DFT results

GGA-PBE gives Tl8Cr4Er in I4/mmm, no. 139 a unit-cell parameter a of 10.28 Å and a c lattice constant of 5.907 Å.

PBE+U gives VFeBaF7 in C2, no. 5 a unit-cell parameter a of 11.07 Å, a b of 10.12 Å, a c lattice constant of 5.759 Å and a ∠(a, c) of the conventional cell of 118.0 °.

GGA-PBEsol predicts that chalcopyrite GaAgSe2 (+1.5% biaxial strain in the (001) plane) has a unit-cell parameter a of 6.013 Å, a c lattice constant of 10.90 Å, a crystal density of 5.655 g/cm³, an average distance from each atom to its closest neighbor of 2.484 Å, a minimum first-shell coordination distance d_min of Ag of 2.615 Å and a d_max from Ag to its first coordination shell of 2.615 Å. Experimentally, unstrained GaAgSe2 (chalcopyrite, I-42d) has a = 5.985, c = 10.9 Å (298 K) and a density of 5.7 g/cm³ (298 K).

r²SCAN gives Pb4SeSTe2 in P4/mmm, no. 123 a unit-cell parameter a of 6.330 Å, a c lattice constant of 6.334 Å, a crystal density of 7.820 g/cm³ and an average distance from each atom to its closest neighbor of 3.165 Å.

GGA-PBEsol predicts that double perovskite BiCuCs2Cl6 in Fm-3m, no. 225 (at 8 GPa) has a unit-cell parameter a of 9.850 Å, a crystal density of 5.220 g/cm³, an average distance from each atom to its closest neighbor of 2.580 Å, a minimum first-shell coordination distance d_min of Cl of 2.318 Å, a d_max from Cl to its first coordination shell of 2.607 Å and a relative volume change of -14.16 %.

rev-vdW-DF2 gives SnGeSb4Te8 in C2/m, no. 12 (+2% biaxial strain in the (100) plane) a unit-cell parameter a of 26.93 Å, a b of 4.416 Å, a c lattice constant of 7.668 Å, a crystal density of 6.218 g/cm³, an average distance from each atom to its closest neighbor of 3.049 Å and a minimum first-shell coordination distance d_min of Sb of 3.025 Å.

GGA-PBEsol predicts that Mo2LiNaO4 in C2/m, no. 12 (-1.6% biaxial strain in the (100) plane) has a unit-cell parameter a of 11.21 Å, a b of 2.766 Å, a c lattice constant of 4.989 Å, a crystal density of 6.188 g/cm³, an average distance from each atom to its closest neighbor of 2.081 Å and a minimum first-shell coordination distance d_min of O of 2.033 Å.

GGA-PBEsol predicts that Ga3P2N in Cc, no. 9 (+3% uniaxial strain along [100]) has a unit-cell parameter a of 6.446 Å, a b of 10.79 Å, a c lattice constant of 6.232 Å, a crystal density of 4.655 g/cm³, an average distance from each atom to its closest neighbor of 2.106 Å and a minimum first-shell coordination distance d_min of N of 1.987 Å.

GGA-PBEsol predicts that MoCo2B4 in Immm (-1.5% biaxial strain in the (010) plane) has a unit-cell parameter a of 2.961 Å, a b of 3.068 Å, a c lattice constant of 12.18 Å, a crystal density of 7.715 g/cm³, an average distance from each atom to its closest neighbor of 1.900 Å and a minimum first-shell coordination distance d_min of B of 1.757 Å. As measured, MoCo2B4 (Immm) has a = 3.013, b = 3.072, c = 12.524 Å (single crystal, 293 K, single-crystal X-ray diffraction, on the paper's own axes).

GGA-PBEsol gives NaSr2SiI in P4mm (-1% uniaxial strain along [001]) a unit-cell parameter a of 6.080 Å, a c lattice constant of 5.631 Å, a crystal density of 2.818 g/cm³, an average distance from each atom to its closest neighbor of 3.009 Å, a minimum first-shell coordination distance d_min of Sr of 3.060 Å and a d_max from Sr to its first coordination shell of 3.415 Å.

GGA-PBE predicts that VTa5C6 in P-3m1, no. 164 (+1.5% uniaxial strain along [11-20]) has a unit-cell parameter a of 3.146 Å, a c lattice constant of 15.22 Å, a crystal density of 12.96 g/cm³, an average distance from each atom to its closest neighbor of 2.203 Å, a minimum first-shell coordination distance d_min of C of 2.150 Å and a d_max from C to its first coordination shell of 2.251 Å.

GGA-PBEsol predicts that ordered Sn0.25Si0.75O2 in C2, no. 5 (+1.5% biaxial strain in the (001) plane) has a unit-cell parameter a of 7.326 Å, a b of 7.287 Å, a c lattice constant of 7.235 Å, a crystal density of 2.846 g/cm³, an average distance from each atom to its closest neighbor of 1.651 Å and a minimum first-shell coordination distance d_min of O of 1.618 Å.

DFT-LDA predicts that beta-AlGaO3 has a unit-cell parameter a of 11.91 Å, a b of 2.939 Å, a c lattice constant of 5.683 Å, a crystal density of 4.982 g/cm³, an average distance from each atom to its closest neighbor of 1.832 Å and a ∠(a, c) of the conventional cell of 104.2 °.

GGA-PBE predicts that CrLaGe3 in P63/mmc, no. 194 (+3% uniaxial strain along [11-20]) has a unit-cell parameter a of 6.228 Å, a c lattice constant of 5.722 Å, a crystal density of 6.941 g/cm³, an average distance from each atom to its closest neighbor of 2.641 Å, a minimum first-shell coordination distance d_min of Cr of 2.505 Å and a d_max from Cr to its first coordination shell of 2.537 Å. As measured, unstrained CrLaGe3 (P63/mmc) has a = 6.2, c = 5.766 Å (295 K, diffraction).

PBE+D3(BJ) predicts that NbZrHf2S8 in P-3m1, no. 164 has a unit-cell parameter a of 3.541 Å, a c lattice constant of 22.93 Å, a crystal density of 5.321 g/cm³, an average distance from each atom to its closest neighbor of 2.524 Å, a minimum first-shell coordination distance d_min of Zr of 2.538 Å and a d_max from Zr to its first coordination shell of 2.538 Å.

GGA-PBEsol predicts that ordered NbAs0.5P0.5 in Imm2, no. 44 (+1.6% biaxial strain in the (001) plane) has a unit-cell parameter a of 3.409 Å, a b of 3.456 Å, a c lattice constant of 11.28 Å, a crystal density of 7.292 g/cm³, an average distance from each atom to its closest neighbor of 2.558 Å and a minimum first-shell coordination distance d_min of As of 2.610 Å.